Computed values

Within GW (G₀W₀@r2SCAN), the (10-10) facet of ScAl5N6 (P31m) (4.8 Å thick film) is found to have a calculated band gap of 4.41 eV.
The (100) surface of Ag2GeS2Te (Imm2) (8.3 Å film) was studied in DFT-PBEsol, where its surface energy per unit area equals 0.29 J m⁻².
Within r2SCAN+rVV10, a Cr atom occupying a Se lattice site (Cr_Se) (site 1 of 2) in γ-gallium(II) selenide (sublattice concentration 1/14) is found to have a calculated max. energy gap near E_F of 0.450 eV and a calculated energy separation between the highest filled and lowest empty states of 0.000 eV. In experiments on undoped GaSe (R3m), the band gap is 2.1 eV (Photoluminescence).
Within DFT (LDA), a Zn atom occupying a Pt lattice site (Zn_Pt) (site 2 of 2) in orthorhombic Pt3Si (sublattice concentration 1/24) is found to have a N(E) within ~0.4 eV of E_F of 0.338 states/eV per atom.
Within BEEF-vdW, the (1 0 0) facet of W3Mo (P4/nmm) (9.4 Å thick film) (remark: doubtful: it includes the strain energy of another functional's geometry) is found to have a surface energy per unit area of 3.97 J m⁻².
Within WC, rubidium calcium trichloride (P4/mbm) is found to have a V/N of 29.4 Å³ per atom.
Within PET-OMat-S (machine-learned potential), AuCu4 (Immm) is found to have a V/N of 13.1 Å³ per atom.
Within DFT-r2SCAN, a neutral As antisite on the Ga site (As_Ga) (site 1 of 3) in Ga3Al4P4As3 (R3m) (cell size N_atoms = 42) is found to have a mean outward relaxation of the nearest neighbours around the defect of 0.136 angstrom and a largest host-atom relaxation distance of 0.143 angstrom.
Within DFT-r2SCAN, a Pd atom occupying a Co lattice site (Pd_Co) (site 1 of 2) in Fe13Co2Ni (P4/mmm) (sublattice concentration 1/4) is found to have a N(E) within ~0.4 eV of E_F of 0.504 states/eV per atom, a near-E_F spin polarization of -47.29 %, a net spin magnetisation per cell of 78.92 μ_B and a maximum site-projected spin moment of 2.961 μ_B.
The (010) surface of Au2Zn2Al (Cmc21) (13.7 Å film) was studied in DFT-PBEsol, where its surface energy per unit area equals 1.25 J m⁻².
TlIn3ZrTe4 (P-1) was studied in MACE-MPA-0 (machine-learned potential), where its elastic Debye temperature θ_D equals 119.5 K.
Ba2Au5SbAs2 (P-4m2) was studied in DFT-r2SCAN, where its calculated band gap equals 0.00 eV.
Ca2HfZrSb4 (P2/m) was studied in rSCAN, where its N(E) within ~0.4 eV of E_F equals 0.214 states/eV per atom.
Within DFT-HSE06, Cd3Zn2Se2Te3 (R3m) is found to have a calculated band gap of 1.20 eV.
Within DFT (LDA), a neutral Al vacancy (next to 4 P) in Al3NP2 (P63mc) (48-atom cell) is found to have a calculated energy separation between the highest filled and lowest empty states of 0.000 eV.
Sn substituting for In in CsCl-type RhIn (Pm-3m) (1 in 16) was studied in MS-PBEl (remark: doubtful: it includes the strain energy of another functional's geometry), where its substitutional energy equals 0.08 eV.